Simulation summary

Task: estimate the the Boltzmann equation for a metal (r2SCAN, scaled by Ziman's formula, with PBEsol's spin-orbit correction) result for Hf4AlP [I422].
Answer: phonon-limited resistivity at 77 K by Ziman's formula in r2SCAN, with any correction for spin-orbit coupling 5.41 μΩ cm

Q: What does DFT (r2SCAN) give for Y3AlO6 [Cmc21]?
A: The density is 4.96 g/cm³, the energy above competing phases is 15 meV/atom and the cohesive energy is 7.04 eV/atom.

Q: What does Boltzmann equation in r2SCAN give for Ag$_{2}$BiO$_{3}$ [#34]?
A: The mean width of the phonons, as a share of their frequency, at 300 K by the Boltzmann equation in r2SCAN is 20.42 %.

Task: estimate the DFT (r2SCAN) result for the (110) face of YPt$_{2}$Zn$_{4}$ [#139].
Answer: surface energy 1.2 J/m²

Q: What does DFT (r2SCAN) give for the (310) surface of Zr3Zn2O [P4132]?
A: The work function is 3.7 eV.

Task: estimate the DFT (r2SCAN) result for Ta$_{4}$FeGa [#124].
Answer: formation energy -0.2 eV per atom

Q: What does DFT (r2SCAN) give for SrCaPb [#62]?
A: The lattice thermal conductivity along a at 300 K by the Boltzmann equation in r2SCAN is 1.33 W/(m K), the lattice thermal conductivity along b at 300 K by the Boltzmann equation in r2SCAN is 1.54 W/(m K), the lattice thermal conductivity along c at 300 K by the Boltzmann equation in r2SCAN is 1.34 W/(m K), the free path beyond which half of the heat is carried at 300 K by the Boltzmann equation in r2SCAN is 22.1 nm, the mean lattice thermal conductivity with one isotope of each element at 300 K by the Boltzmann equation in r2SCAN is 1.41 W/(m K) and the share of the heat-carrying phonons' scattering that is by four-phonon collisions at 300 K by the Boltzmann equation in r2SCAN is 11.0 %.

Task: estimate the r2SCAN+U result for the (001) surface of LiCaP [Pnma].
Answer: surface energy 0.9 J/m²

Task: estimate the DFT (r2SCAN) result for Y$_{2}$Si$_{3}$ [#44].
Answer: net magnetic moment 0.0 μB per atom

Task: estimate the DFT (r2SCAN) result for melilite-type Ho$_{2}$Be$_{2}$SiO$_{7}$.
Answer: lattice thermal conductivity in its best direction at 300 K by the Boltzmann equation in r2SCAN 8.83 W/(m K)

Task: estimate the DFT (r2SCAN) result for the (001) face of Ba$_{2}$Ru$_{3}$O$_{10}$ [#12].
Answer: surface energy 0.6 J/m²

Task: estimate the r2SCAN+rVV10 result for AgCuSnTe$_{3}$ [#9].
Answer: bulk modulus 49 GPa

Q: What does strained cells' levels (r2SCAN, without spin-orbit coupling) give for Cd2ZnTe3 [Cc] (temperature: 600, bands: hse06, carriers: holes, doping: 19)?
A: The holes' deformation potential is 2.1 eV.

Task: estimate the r2SCAN's bands fitted to HSE06's (with spin-orbit coupling) result for chalcostibite copper antimony disulphide (temperature: 600, bands: hse06, doping: 19).
Answer: band gap of the bands used, in HSE06 with spin-orbit coupling, negative for an overlap 1.60 eV

Q: What does r2SCAN+rVV10 give for Hf$_{2}$ZnN [#63]?
A: The formation energy is -1.1 eV per atom.

Task: estimate the DFT (r2SCAN) result for 1T-germanium(IV) sulfide [#164] (carriers: electrons, per-atom: 0.05).
Answer: superconducting temperature with 0.05 electrons per atom in r2SCAN 2.2 K, superconducting temperature by anisotropic theory with 0.05 electrons per atom in r2SCAN 2.3 K, electron-phonon coupling λ with 0.05 electrons per atom in r2SCAN 0.47 and logarithmic mean energy of the phonons that couple with 0.05 electrons per atom in r2SCAN 24.2 meV

Q: What does DFT (r2SCAN) give for GaGeO3 [P-31m]?
A: The density is 5.08 g/cm³, the energy above competing phases is 44 meV/atom and the cohesive energy is 4.87 eV/atom.

Experimentally, NaGaO2 (Pna21) has a volume of 13.12 Å³/atom (diffraction).
Task: estimate the DFT (r2SCAN) result for β-sodium metagallate.
Answer: volume 13 Å³ per atom

Q: What does r2SCAN+rVV10 give for SrMg$_{2}$Ga$_{2}$N$_{4}$ [#8]?
A: The theoretical least direct gap is 2.31 eV.

Task: estimate the HSE06+D3 result for La$_{3}$AlTe$_{6}$ [#36].
Answer: formation energy -1.5 eV per atom

Q: What does r2SCAN+rVV10 give for La$_{3}$SnO [#221]?
A: The density is 7.16 g/cm³, the energy above competing phases is -12 meV/atom, the cohesive energy is 5.50 eV/atom and the states at Fermi level is 0.90 per eV per atom.

Task: estimate the r2SCAN, with independent particles result for Cu$_{4}$AgSn [#216].
Answer: film's extinction coefficient k at 248 nm 1.96 and film's refractive index n at 248 nm 1.41

Q: What does DFT (r2SCAN) give for elpasolite Cs$_{2}$KInF$_{6}$?
A: The formation energy is -3.0 eV per atom.

Task: estimate the DFT (r2SCAN) result for the (001) face of InGaSnO$_{5}$ [#10].
Answer: surface energy 1.1 J/m²